DFT results

| formula | symmetry | system | measured | functional | remark | result |
|---|---|---|---|---|---|---|
| hexagonal Bi2SrO6 | P6_3/mcm, No. 193 | neutral Bi monovacancy, 36-atom supercell | undoped Bi2SrO6 (P-31m): optical gap 2.0 eV (diffuse reflectance) | MS0 | - | computed largest Eg near the Fermi energy 0.615 eV; computed energy gap between occupied and unoccupied states 0.615 eV |
| monoclinic VZrO4 | C2/m, No. 12 | F-for-O substitution (site 2 of 4), 4.17% F-doped | - | HSE06 | - | computed largest Eg near the Fermi energy 2.706 eV; computed energy gap between occupied and unoccupied states 2.706 eV; total magnetic moment per cell 7 μB; largest on-site spin moment 1.621 μB |
| orthorhombic CsPSSe2 | Immm, No. 71 | Bi-for-Se substitution, substituted fraction x = 1/16 | - | rev-vdW-DF2 | doubtful | computed largest Eg near the Fermi energy 0.259 eV |
| TiS2 | I41/amd | - | TiS2 (P-3m1): band gap 0.3 eV (give or take 0.1, an indirect gap, at an unstated temperature, by angle-resolved photoemission, on a nearly stoichiometric sample) | r2SCANh | - | computed largest Eg near the Fermi energy 0.266 eV; computed energy gap between occupied and unoccupied states 0.266 eV |
| Bi2SSe2 | - | neutral Se vacancy (6-fold site) in a sheet, 35-atom cell | - | HISS | - | computed largest Eg near the Fermi energy 1.031 eV; computed energy gap between occupied and unoccupied states 1.031 eV |
| trigonal AlGa5AsSb5 | P3m1, No. 156 | In-for-Ga substitution (site 2 of 5), substituted fraction x = 1/15 | - | revPBE0 | - | computed largest Eg near the Fermi energy 0.402 eV; computed energy gap between occupied and unoccupied states 0.402 eV |
| tetragonal Al3AsSb2 | I-4m2, No. 119 | Te-for-As substitution, substituted fraction x = 1/9 | - | HSE06 | - | computed largest Eg near the Fermi energy 1.617 eV; computed energy gap between occupied and unoccupied states 0.000 eV |
| α-silver gallium oxide | - | Sb-for-Ag substitution, substituted fraction x = 1/7 | undoped AgGaO2 (3-layer polytype, R-3m): band gap 2.5 eV (powder, diffuse reflectance) | r2SCANh | doubtful: a hybrid seldom loses a moment, so this one has probably kept a false state from its start | computed largest Eg near the Fermi energy 1.197 eV; computed energy gap between occupied and unoccupied states 0.000 eV; total magnetic moment per cell 0.000 μB; largest on-site spin moment 0.000 μB |
| monoclinic CuNaRbP | P2_1/m, No. 11 | neutral Cu antisite on the Na site, 32-atom supercell | - | DD-r2SCANH | - | computed largest Eg near the Fermi energy 1.707 eV; computed energy gap between occupied and unoccupied states 1.707 eV |
| rhombohedral RhCs3F6 | R-3, No. 148 | - | - | mBJ | - | computed largest Eg near the Fermi energy 3.799 eV; computed energy gap between occupied and unoccupied states 3.799 eV |
| cubic CoTaGe | F-43m, No. 216 | Ir-for-Co substitution, substituted fraction x = 1/8 | - | GW (G0W0 from r2SCAN) | - | computed largest Eg near the Fermi energy 1.290 eV; computed energy gap between occupied and unoccupied states 1.290 eV |
| orthorhombic AlGa3Sb4 | Amm2, No. 38 | Te-for-Sb substitution (next to 4 Ga), substituted fraction x = 1/16 | - | r2SCAN+D4 | - | computed largest Eg near the Fermi energy 0.372 eV; computed energy gap between occupied and unoccupied states 0.000 eV |
| triclinic Zn5Cd2Te7 | P1, No. 1 | - | - | HSE06 | - | computed largest Eg near the Fermi energy 1.926 eV; computed energy gap between occupied and unoccupied states 1.926 eV |
| monoclinic B7P4AsSb2 | Cm, No. 8 | neutral B monovacancy (site 3 of 7), 42-atom supercell | - | r2SCAN | - | computed largest Eg near the Fermi energy 0.348 eV; computed energy gap between occupied and unoccupied states 0.000 eV |
| monoclinic copper metasilicate | P2_1/m, No. 11 | - | CuSiO3 (dehydrated dioptase, R-3): band gap 3.52 eV (powder, 300 K, UV-VIS reflectance) | HSE06 | not the ground state; doubtful | computed largest Eg near the Fermi energy 3.787 eV |
| chromium(III) oxychloride | - | N-for-O substitution in a sheet, 25% N-doped | - | LAK | - | computed largest Eg near the Fermi energy 1.323 eV; computed energy gap between occupied and unoccupied states 0.060 eV |